Simulation summary

formula  symmetry  case  measured  method  remark  result
ordered Zr0.75Ti0.25Se2  #65  -  -  SOGGA  -  calculated band gap 0.0 eV
RhCo3Ni2Cu6  #139  -  -  MACE-MPA-0 (machine-learned potential)  -  lowest optical phonon at the zone centre (negative if imaginary) 90.67 cm⁻¹
ordered ScLaSb0.75As0.25  #38  -  -  DFT (r2SCAN)  -  volume 26 Å³/atom
ordered BCl0.5Br2.5  #6  under 4 GPa pressure  -  r2SCAN+D3(BJ)  -  calculated band gap 3.6 eV
PbGe11Si2  #160  -  -  PET-OMat-S (machine-learned potential)  -  elastic constant C44 30.84 GPa; Poisson's ratio (Hill average) 0.241; longitudinal speed of sound in a polycrystal 4.410 km/s; transverse speed of sound in a polycrystal 2.576 km/s; elastic Debye temperature 292.7 K
C2ClNO  #2  under 0.5 GPa pressure  -  r2SCAN+D3(BJ)  doubtful  hole mass (harmonic mean over directions) 4.072 m_e
Mo2RuNiSi2  #216  -  -  DFT (r2SCAN)  -  net magnetic moment 0.3 μB/atom
W7Ni  #139  same cell size and shape as Ta7Ni  -  DFT (PBEsol)  -  calculated band gap 0.0 eV
Ta5Al  #12  under 6 GPa pressure  -  BEEF-vdW  -  volume 17 Å³/atom
PbF4  #217  -  PbF4 (I4/mmm): volume = 14.48 Å³/atom (diffraction)  rev-vdW-DF2  doubtful: two programs disagree under rev-vdW-DF2  volume 15 Å³/atom
Ti5Al4  #193  -  -  DFT (PBEsol)  -  volume 16 Å³/atom
AgSn  #99  -  -  revTPSS  -  formation energy 0.0 eV/atom
MoRu5  #65  -  -  DFT (r2SCAN)  -  formation energy 0.1 eV/atom
FeSb2O6  #136  -  -  hybrid DFT (HSE06)  -  largest spin moment on one atom 3.709 μB
Sc2Pt6B  Fm-3m  -  -  v2-sregTM  -  calculated band gap 0.0 eV
MgCoSn  P4/nmm  on the lattice of MgCoGe  -  PET-OMat-S (machine-learned potential)  -  elastic constant C44 3.19 GPa; Poisson's ratio (Hill average) 0.408
CuInI4  C2/m  -  -  DFT-LDA  -  formation energy -0.7 eV/atom
NaLiCuF6  #163  -  -  DFT (PBEsol)  -  net magnetic moment 0.1 μB/atom
LaGaN2  P3121  -3.6% uniaxial strain along [0001]  -  hybrid DFT (HSE06)  doubtful: two programs disagree under PBEsol  mean electron effective mass 1.04 m_e
Sr2Ca2AsBiO  #107  +3% isotropic strain within the (110) plane  -  GLLB-SC  -  calculated smallest direct gap 2.372 eV
γ′-U2Mo  -  -  -  DFT (r2SCAN)  -  formation energy 0.1 eV/atom
Fe2RuB3  R32  -  -  DFT (PBEsol)  -  calculated band gap 0.0 eV
RbAs4N3O6  P6/mmm  -  -  SOGGA  -  mean electron effective mass 0.42 m_e
KCdCrBr6  #149  ε_biax = +1% in the (0001) plane, all other strains zero  -  DFT-LDA  -  calculated band gap 1.4 eV